First-principles data

Task: estimate the PBEsol result for Th2SiGeO8 (I-4m2).
Answer: hole effective mass (harmonic mean over directions) 1.377 mₑ, polycrystalline shear modulus in the Voigt-Reuss-Hill approximation 56.29 GPa, polycrystalline Young's modulus (Hill) 152.1 GPa, ω_max(Γ) of the simulation cell 875.2 cm-1, excess enthalpy over a mechanical mixture of I41/amd ThGeO4 and I41/amd ThSiO4 4.756 meV per atom and Poisson's ratio (Voigt–Reuss–Hill average) 0.351

Q: What does PBE+U give for BaPbTi2O6 (I4mm) (remark: doubtful)?
A: The hole effective mass (harmonic mean over directions) is 1.380 mₑ.

Task: estimate the PBE result for Al5InGa2P2As6 (Pm).
Answer: hole effective mass (harmonic mean over directions) 0.293 mₑ and excess enthalpy over a mechanical mixture of Pm In3GaPAs3 and Pm Al3GaPAs3 4.041 meV per atom

Q: What does LDA give for SnPS3 (R-3) (remark: doubtful: differences from other cells or methods may come from unequal k-meshes, smearings or other settings)?
A: The hole effective mass (harmonic mean over directions) is 0.641 mₑ.

Task: estimate the LDA result for Sc2AlInN4 (P2/m).
Answer: hole effective mass (harmonic mean over directions) 0.440 mₑ

Task: estimate the PBE result for MgCdSn2O6 (Cm) (remark: doubtful).
Answer: hole effective mass (harmonic mean over directions) 4.779 mₑ

Q: What does GFN1-xTB (tight binding) give for B6PN5 (P31m)?
A: The hole effective mass (harmonic mean over directions) is 0.884 mₑ, the polycrystalline shear modulus in the Voigt-Reuss-Hill approximation is 279.9 GPa, the polycrystalline Young's modulus (Hill) is 650.4 GPa, the ω_max(Γ) of the simulation cell is 1069 cm-1, the excess enthalpy over a mechanical mixture of P63mc BN and P63mc BP is 270.4 meV per atom and the Poisson's ratio (Voigt–Reuss–Hill average) is 0.162.

Q: What does PBEsol give for BaPbHf2O6 (P4/mmm) (remark: doubtful)?
A: The hole effective mass (harmonic mean over directions) is 0.558 mₑ.

Task: estimate the TPSS result for ZrSnS4 (Imma).
Answer: hole effective mass (harmonic mean over directions) 0.627 mₑ

Task: estimate the LDA result for Cd2Zn3S3Se2 (R3m).
Answer: hole effective mass (harmonic mean over directions) 0.291 mₑ, polycrystalline shear modulus in the Voigt-Reuss-Hill approximation 24.90 GPa, polycrystalline Young's modulus (Hill) 66.94 GPa, single-crystal elastic constant C11 105.2 GPa and single-crystal elastic constant C12 56.91 GPa

Q: What does PBE+D3(BJ) give for Sb2O2BrI (P4mm) (remark: doubtful)?
A: The hole effective mass (harmonic mean over directions) is 0.576 mₑ.

Task: estimate the PBE+D3(BJ) result for a sheet of Hf2ZrS6 (C2/m) (1 layer).
Answer: hole effective mass (harmonic mean over directions) 0.255 mₑ

Q: What does GLLB-SC give for a sheet of Si3H (P-3m1) (2 layers)?
A: The hole effective mass (harmonic mean over directions) is 0.234 mₑ.

Q: What does LDA give for InGa3Se2S2 (P3m1)?
A: The hole effective mass (harmonic mean over directions) is 0.274 mₑ and the excess enthalpy over a mechanical mixture of P-6m2 In2SeS and P-6m2 Ga2SeS is 24.46 meV per atom.

Q: What does r²SCAN+rVV10 give for BiSbI6 (R3)?
A: The hole effective mass (harmonic mean over directions) is 1.352 mₑ.

Task: estimate the PBE+D3(BJ) result for an atomically thin sheet of Sn3S5Se (Cm) (2 layers thick).
Answer: hole effective mass (harmonic mean over directions) 0.440 mₑ

Q: What does r²SCAN+D3(BJ) give for Mg2SnSiN4 (I-4)?
A: The hole effective mass (harmonic mean over directions) is 1.088 mₑ.

Q: What does LDA give for CsBiF6 (R-3) (remark: doubtful)?
A: The hole effective mass (harmonic mean over directions) is 4.880 mₑ.

Task: estimate the PBE result for Ga2ScN3 (Cm).
Answer: hole effective mass (harmonic mean over directions) 0.820 mₑ, polycrystalline shear modulus in the Voigt-Reuss-Hill approximation 68.78 GPa, polycrystalline Young's modulus (Hill) 179.7 GPa, ω_max(Γ) of the simulation cell 680.5 cm-1, Poisson's ratio (Voigt–Reuss–Hill average) 0.306 and isotropic aggregate VP 7.062 km s⁻¹

Q: What does PBEsol give for Cs2SnBrCl5 (I4mm) (remark: doubtful)?
A: The hole effective mass (harmonic mean over directions) is 1.295 mₑ.

Task: estimate the rev-vdW-DF2 result for an atomically thin sheet of ordered W0.5Mo0.5O3 (Pmc2_1) (1 ML).
Answer: hole effective mass (harmonic mean over directions) 1.201 mₑ

Task: estimate the vdW-DF-cx result for Ta3NbN4O4 (Cm) (remark: doubtful).
Answer: hole effective mass (harmonic mean over directions) 1.083 mₑ

Q: What does SCAN give for Zr2N2ClBr (R3m)?
A: The hole effective mass (harmonic mean over directions) is 0.991 mₑ.

Task: estimate the LDA result for ordered GaP0.8Sb0.2 (I-4m2).
Answer: hole effective mass (harmonic mean over directions) 0.165 mₑ

Task: estimate the PBE+D3(BJ) result for an atomically thin sheet of ordered GaTe0.5Se0.5 (P-3m1) (1 ML).
Answer: hole effective mass (harmonic mean over directions) 0.191 mₑ

Task: estimate the PBEsol result for LuAlO3 (lutetium orthoaluminate) (R3c).
Answer: hole effective mass (harmonic mean over directions) 0.866 mₑ

Q: What does PBE give for ScBiAl2O6 (R3)?
A: The hole effective mass (harmonic mean over directions) is 1.661 mₑ, the polycrystalline shear modulus in the Voigt-Reuss-Hill approximation is 88.94 GPa, the polycrystalline Young's modulus (Hill) is 223.8 GPa, the ω_max(Γ) of the simulation cell is 692.6 cm-1, the excess enthalpy over a mechanical mixture of R3c BiAlO3 and R3c ScAlO3 is 39.09 meV per atom and the Poisson's ratio (Voigt–Reuss–Hill average) is 0.258.

Task: estimate the rev-vdW-DF2 result for Li6SbAs (Amm2).
Answer: hole effective mass (harmonic mean over directions) 0.455 mₑ

Q: What does PBE+D3(BJ) give for a sheet of SnGeS4?
A: The hole effective mass (harmonic mean over directions) is 0.455 mₑ.

Q: What does r²SCAN+D3(BJ) give for a sheet of Hf2TiS6 (C2/m) (1 layer)?
A: The hole effective mass (harmonic mean over directions) is 0.239 mₑ.

Q: What does PW91 give for a sheet of Hf2SnS6 (C2/m) (2 layers)?
A: The hole effective mass (harmonic mean over directions) is 0.378 mₑ.

Task: estimate the non-SCC DFTB+LJ (tight binding) result for 3R-moly disulfide (R3m).
Answer: hole effective mass (harmonic mean over directions) 0.651 mₑ
Measurements on MoS2 (2H, P63/mmc) find a hole mass of 0.8 m_e (in the basal plane, 20 K, ARPES).